First-principles data

Crystal; Symmetry; Case; Theory; Remark; Result; expt.
phenacite (Be₂O₄Si); -; -; DFT (LDA); -; "isotropic shear modulus 99.2 GPa; isotropic Young's modulus 254 GPa; isotropic Poisson's ratio 0.282; elastic constant C11 332 GPa; elastic constant C12 146 GPa; elastic constant C13 97.7 GPa"; shear modulus 98.9 GPa (isotropic average of measured elastic constants), C11 341.9 GPa (phenacite, single crystal, 298 K), C12 148 GPa (phenacite, single crystal, 298 K), C13 136 GPa (phenacite, single crystal, 298 K)
S₃Ti; P2₁/m; -; RPBE; -; formation energy -0.89 eV/atom; -
InKS₂; C2/c; -; hybrid DFT (HSE06); -; formation energy -1.07 eV/atom; -
ClI; P2₁/c; -; rev-vdW-DF2; -; calculated least direct gap 1.62 eV; -
K2NiF4-type O₄RuSr₂; -; -; r2SCAN+rVV10; -; net magnetic moment 0.03 μB/atom; -
zircon-type O₄SiZr; -; -; revTPSS; -; bulk modulus 216 GPa; bulk modulus 227 GPa (zircon)
Nowotny chimney-ladder Mn₁₅Si₂₆; -; -; vdW-DF3-opt2; -; volume 11.8 Å³/atom; volume 12.18 Å³/atom (diffraction)
3R-Cl₂Zr; R3m; -; HSEsol; -; calculated band gap 1.41 eV; -
Na2Ti2Sb2O; I4/mmm; -; BEEF-vdW; -; spin moment of Ti 0.43 μB; -
C49 Si₂Zr; -; -; MACE-MPA-0 (a learned potential that was trained on PBE), at its own relaxed structure and not DFT's; -; formation energy -0.66 eV/atom; formation enthalpy -159.41 kJ/mol (298 K)
B₆Yb; Pm-3m; -; DFT (r2SCAN); -; transverse speed of sound 3.96 km/s; -
A-type Ce₂O₃; -; -; rev-vdW-DF2; -; spin moment of Ce 0.81 μB; -
ClO₃Rb; R3m; -; DFT (PBE); -; "lattice constant a 6.046 Å; lattice constant c 9.524 Å"; a = 6.089, c = 8.174 Å
AlBr₃; P2₁/c; -; hybrid DFT (HSE06); it relaxed far from the starting structure; "lattice constant a 7.666 Å; lattice constant b 10.342 Å; lattice constant c 9.363 Å; cell angle β 95.95 degrees"; -
scheelite-type CaO₄W; -; r²SCAN-relaxed geometry; PBEsol with its own U and V; -; calculated band gap 4.75 eV; -
LiNiO₄P; Pnma; -; revPBE; -; formation energy -1.72 eV/atom; -
tetragonal zircon BiVO4; I41/amd; -; HSE06+D3; -; bulk modulus 133 GPa; BiVO4 (C2/c): bulk modulus 150 GPa
In₄Te₃; Pnnm; -; DFT (PBEsol); -; calculated least direct gap 0.07 eV; band gap 0.48 eV (In4Se3 type, orthorhombic, direct)
Be₄H₂O₉Si₂; Cmc2₁; -; HSE06+D3; -; bulk modulus 75 GPa; bulk modulus 70 GPa (bertrandite, single crystal, isothermal, static compression)
L12 In₃Tm; -; -; r2SCAN+rVV10; -; volume 23.5 Å³/atom; volume 23.53 Å³/atom (diffraction)
C14 Mn₂Nb; -; -; AM05; -; "lattice constant a 4.749 Å; lattice constant c 7.787 Å"; a = 4.88, c = 7.98 Å (C14)
CCsNS; Pnma; -; vdW-DF3-opt2; -; "lattice constant a 7.894 Å; lattice constant b 6.173 Å; lattice constant c 8.297 Å"; a = 7.978, b = 6.332, c = 8.332 Å (diffraction, on the paper's own axes)
SmPd2Al3; P6/mmm; -; PBE0; -; "lattice constant a 5.427 Å; lattice constant c 4.190 Å"; a = 5.413, c = 4.2 Å (diffraction)
C14 Os₂Y; P6₃/mmc; -; SCAN; -; net magnetic moment 0.00 μB/atom; -
Na₂O₇Ti₃; P2₁/m; -; r2SCAN+D3; without LO-TO splitting; highest zone-center phonon frequency 920 cm-1; -
hexagonal B₂Ta; -; -; DFT (r2SCAN); -; bulk modulus 318 GPa; bulk modulus 336.3 GPa (AlB2-type hexagonal, powder, equation of state from high-pressure X-ray diffraction)
cubic CTi; -; -; BEEF-vdW; -; bulk modulus 250 GPa; bulk modulus 242 GPa (cubic, polycrystal, 293 K)
rock-salt LaSe; -; -; SCAN; -; volume 28.3 Å³/atom; volume 27.82 Å³/atom (diffraction)
AlN; F-43m; -; SCAN; -; volume 10.4 Å³/atom; AlN (P63mc): volume 10.43 Å³/atom (diffraction)
Ca(OH)2; P-3m1; -; DFT (PBE); the highest of several in any direction; LO phonon at Γ 3713 cm⁻¹; -
InPS₄; I-4; r²SCAN-relaxed geometry; G0W0 from HSE06; -; calculated least direct gap 4.40 eV; band gap 3.44 eV
baryte (BaO₄S); -; -; PBE0; -; calculated least direct gap 8.90 eV; -